rigid-ion Morse (force field) predicts that TiGeO4 [Cmmm] (on the lattice of SnGeO4) has a shear modulus (Hill average) of 110.6 GPa and a Young's modulus (Hill average) of 275.1 GPa.
PBEsol+D3(BJ) predicts that a sheet of SiP has an ionization energy of 5.75 eV.
PBE predicts that In₃GaN₄ [Cm, #8] has a lattice constant a of 12.82 Å, a lattice constant b of 3.485 Å, a lattice constant c of 6.052 Å, a density of 6.536 g/cm³, a mean distance to the nearest neighbour of 2.074 Å and a β of the conventional cell of 117.9 °.
GFN1-xTB (tight binding) gives Ga₂Al₂PAs₃ [Cm, #8] a volume of 22.5 Å³/atom.
r2SCAN predicts that Ti₃CN₂ [C2/c, #15] has a volume of 9.7 Å³/atom.
PET-OMat-S (machine-learned potential) predicts that WMo₂N₃ [P6₃/mmc, #194] ((0001)-plane biaxial strain: -1.6%) has a volume of 9.9 Å³/atom.
SevenNet-0 (machine-learned potential) predicts that Cs4TlVP4 [I222] (remark: without LO-TO splitting) has a highest zone-center phonon frequency of 445 cm-1.
PET-OMat-S (machine-learned potential) predicts that TaVS5 [I4mm] (at 4 GPa) has a volume of 29.4 Å³/atom.
LDA gives ScNiP [Pnma, #62] a density of states within about 0.4 eV of the Fermi level of 0.258 states/eV per atom.
EAM (force field) predicts that Fe4Co3Ni [Cmmm] (remark: without LO-TO splitting) has a highest zone-center phonon frequency of 295 cm-1.
r2SCAN gives LiFeP [P4/nmm, #129] (uniaxial strain ε = +3% along [001]) a density of states within about 0.2 eV of the Fermi level of 0.489 states/eV per atom, an energy relative to the unstrained cell of 3.659 meV/atom and a uniaxial stress, positive in tension of 2.804 GPa.
MACE-MPA-0 (machine-learned potential) gives NdOBr [Cmme, #67] (uniaxial strain ε = +0.75% along [100]) a volume of 20.8 Å³/atom. In experiments on unstrained NdOBr (P4/nmm), the volume is 20.49 Å³/atom (diffraction).
PBEsol predicts that face-centered cubic Rh (remark: doubtful) has an elastic constant C11 of 473.5 GPa, an elastic constant C12 of 210.1 GPa, a Poisson's ratio (Hill average) of 0.253 and a longitudinal speed of sound in a polycrystal of 6.496 km/s. In the lab, Rh (Fm-3m) shows a C11 of 413 GPa (fcc, 300 K), a C12 of 194 GPa (single crystal), a Poisson's ratio of 0.27 and a longitudinal speed of sound of 6190 m/s.
PBEsol predicts that TaNbO₅ [Pm, #6] (uniaxial strain ε = -0.75% along [100]) (remark: doubtful) has a hole mass (harmonic mean over directions) of 2.132 m_e.
PBEsol predicts that La₂FeAlO₆ [R-3, #148] ((0001)-plane biaxial strain: -1.5%) has a lattice constant a of 5.283 Å, a lattice constant c of 13.14 Å, a density of 7.160 g/cm³, a mean distance to the nearest neighbour of 1.995 Å, a shortest distance from La to its first shell of neighbours of 2.473 Å and a longest distance from La to its first shell of neighbours of 2.810 Å.
PBEsol predicts that Mg₃ZnTe₄ [Cmmm, #65] (uniaxial strain ε = -1.5% along [001]) has a volume of 25.1 Å³/atom.
PBE gives NiAs-type PtSb ((0001)-plane biaxial strain: -2%) a volume of 21.0 Å³/atom. As measured, unstrained PtSb (P63/mmc) has a volume of 20.20 Å³/atom (diffraction).
r2SCAN predicts that TiNb₂TaO₈ [Pm, #6] has a formation energy of -2.97 eV/atom.
PET-MAD-S 1.6 (machine-learned potential) predicts that NaYSeTe [R3m, #160] has a lowest optical phonon at the zone centre (negative if imaginary) of 105.2 cm⁻¹.
PBEsol predicts that hexagonal MoP ((0001)-plane biaxial strain: -1.2%) has a volume of 13.9 Å³/atom. Measurements on unstrained MoP (P-6m2) find a volume of 14.35 Å³/atom (diffraction).
PBEsol predicts that LaSi₂TaO₈ [I-4m2, #119] (remark: doubtful) has a hole mass (harmonic mean over directions) of 1.221 m_e.
revTPSS predicts that monoclinic HfO2 [P21/c] (-1% uniaxial strain along [010]) has a calculated band gap of 4.06 eV. In the lab, unstrained HfO2 (monoclinic, P21/c) shows a band gap of 5.7 eV.
PBE predicts that In₂GaTl₂Sb₅ [Imm2, #44] has a volume of 36.1 Å³/atom.
vdW-DF2 predicts that BaSnO₃ [Imma, #74] has a volume of 15.9 Å³/atom. In experiments on BaSnO3 (Pm-3m), the volume is 13.87 Å³/atom (diffraction).